According to r2SCAN, the (0001) face of Li2ZnSi (P63/mmc, No. 194) (8.1 Å thick film) has a mean NN distance of 2.549 Å, a film thickness t from the outermost nuclear positions of 6.690 Å and a shortest interatomic contact of 2.418 Å.

According to PBEsol, MnVP2O8F2 (P-1) has a maximum local spin moment of 3.240 μ_B.

At the HSE12 level, the (001) surface of BaPt4In6 (I-42m) (5.0 Å film) shows an electronic density of states near the Fermi level (within about 0.2 eV) of 0.339 states/eV per atom.

At the PBEsol level, a Cd-for-In substitution (Cd_In) (site 3 of 3) in AgIn5 (P4/mmm, No. 123) (1-in-20 replacement) shows an electronic density of states near the Fermi level (within about 0.4 eV) of 0.423 states/eV per atom.

According to r2SCAN, neutral interstitial H (H_i) in TaWIr6 (P-6m2, No. 187) (periodic cell with 24 atoms) has a largest displacement of a host atom of 0.077 Å.

According to DD-r²SCANH, a neutral Na-on-K antisite defect (Na_K) in KNaTa2O6 (Amm2, No. 38) (periodic cell with 40 atoms) has a calculated maximum gap around the Fermi energy of 4.456 eV and a calculated highest occupied to lowest unoccupied eigenvalue gap of 4.456 eV.

At the HSE06 level, V substituting for W in WOCl4 (I4) (1 in 5) shows a calculated maximum gap around the Fermi energy of 1.700 eV, a calculated highest occupied to lowest unoccupied eigenvalue gap of 0.614 eV, a total magnetic moment per cell of 1 μ_B and a maximum local spin moment of 0.220 μ_B.

At the r2SCAN level, Te substituting for I in a sheet of InPbClI2 (8.33% Te) shows a vacuum work function of 4.84 eV.

At the HSE06+D3(BJ) level, a Sb-for-Se substitution (Sb_Se) (site 3 of 4) in Hf5S4Se4Te2 (Cm, No. 8) (1-in-8 replacement) shows a calculated highest occupied to lowest unoccupied eigenvalue gap of 0.000 eV.

At the HSE06 level, a neutral Mg-on-Pt antisite defect (Mg_Pt) (site 2 of 4) in MgPt9Al2 (P4/mmm, No. 123) (periodic cell with 48 atoms) shows an electronic density of states near the Fermi level (within about 0.4 eV) of 0.462 states/eV per atom.

At the r2SCAN level, a neutral Sn monovacancy (V_Sn) (site 2 of 2) in SnO2 (tin dioxide) (Pnma, No. 62) (periodic cell with 48 atoms) shows a total magnetic moment per cell of 4 μ_B and a maximum local spin moment of 0.738 μ_B.

According to r2SCAN, In4GaAsSb4 (R3m, No. 160) has an electronic density of states near the Fermi level (within about 0.4 eV) of 0.052 states/eV per atom.

At the HSE06+D3(BJ) level, NbPtS2TeSe (P1, No. 1) shows an electronic density of states near the Fermi level (within about 0.4 eV) of 0.362 states/eV per atom.

According to r2SCAN, Cu4CdHgSi2O8 (Pm, No. 6) has an E_mix (ref. Cu2HgSiO4 and Cu2CdSiO4, both Pmn21) of -2.242 meV atom⁻¹.

According to PET-OMat-S (machine-learned potential), Pt2Ni5Ga2 (C2/m, No. 12) has a volume of 12.6 Å3/atom.

According to PBEsol, NaAlSe2 (C2/m) has a volume of 30.4 Å3/atom. Experimentally, NaAlSe2 (C2/c) has a volume of 24.88 Å³/atom (diffraction).

At the r²SCAN+D3(BJ) level, Zr2Br3ClI4 (P1, No. 1) shows a formation energy of -1.62 eV atom⁻¹.

At the HSE12s level, Hf substituting for Ta in TaRu3Al2 (P4/mmm) (1 in 4) shows an electronic density of states near the Fermi level (within about 0.4 eV) of 0.257 states/eV per atom.

According to r2SCAN, Ga2BP3 (P3m1) (remark: doubtful) has an average electron effective mass of 0.38 m0.

At the r²SCAN+rVV10 level, Sc2BiO (P4/nmm, No. 129) shows a volume of 18.5 Å3/atom.

According to MACE-MPA-0 (machine-learned potential), LaPd2Au (Pmma) has a G_Hill of 32.12 GPa, an E_VRH of 86.35 GPa, a ν (Hill average) of 0.344, a longitudinal sound speed in the polycrystalline material of 3.535 km s⁻¹, a transverse wave speed c_T in a polycrystalline solid of 1.723 km s⁻¹ and an elastic-constant Debye temperature T_D of 208.7 K.

At the r²SCAN+SOC level, Mg2RhSi (P63/mmc, No. 194) (remark: doubtful: it includes the strain energy of another functional's geometry) shows a formation energy of -0.58 eV atom⁻¹.

According to r2SCAN, an As-for-Te substitution (As_Te) (site 2 of 3) in Cd3SeTe2 (C222, No. 21) (12.5% As doping) has an a-axis length of 6.340 Å, a b of 19.32 Å, a unit cell dimension c of 6.336 Å, an average bond length at the dopant site (4 nearest neighbors) of 2.617 Å and a relative change in mean atomic volume of -2.021 %.

According to PET-MAD-S 1.6 (machine-learned potential), a Ge-for-Sb substitution (Ge_Sb) (site 6 of 8) in ordered In0.75Al0.25Sb (Cm, No. 8) (1-in-16 replacement) has a ΔE_sub of 0.71 eV.

According to MS-B86bl, the (010) face of Ca3Pd2Au (Cmmm, No. 65) (7.4 Å thick film) (remark: doubtful: it includes the strain energy of another functional's geometry) has a surface energy of 0.72 J/m2.

At the r2SCAN level, the (001) face of KAlS2 (C2/c, No. 15) (7.6 Å thick film) shows an ionisation energy of 5.79 eV.

At the MS1 level, a neutral Al vacancy in Al2Se3 (I41md) (30-atom cell, Al-rich) (remark: doubtful: it includes the strain energy of another functional's geometry) shows a formation energy E_f of 3.61 eV.

According to r2SCAN, Cs2Tl2Te2Se (P-1) has an a-axis length of 4.858 Å, a b of 8.501 Å, a unit cell dimension c of 8.679 Å, a calculated density of 5.408 g/cm^3, a mean NN distance of 3.092 Å and an average nearest-neighbor distance around Se (CN = 2) of 2.747 Å.

At the HSE06+D3 level, an isolated sheet of HfSn3S4Se4 (Cm, No. 8) (2 layers thick) shows a calculated direct band gap of 1.310 eV.

According to HSE12, a neutral Ni monovacancy (V_Ni) in CaPdNi2 (R-3m, No. 166) (periodic cell with 36 atoms) has an electronic density of states near the Fermi level (within about 0.4 eV) of 0.210 states/eV per atom, a DOS spin polarization near E_F of -5.88 %, a total magnetic moment per cell of 12.05 μ_B and a maximum local spin moment of 0.988 μ_B.

At the vdW-DF2 level, a (101) film of Pd4Si (about 9 Å thick) shows a vacuum work function of 5.20 eV.

According to r2SCAN, MoTaAs3 (C2/m, No. 12) has a volume of 18.4 Å3/atom.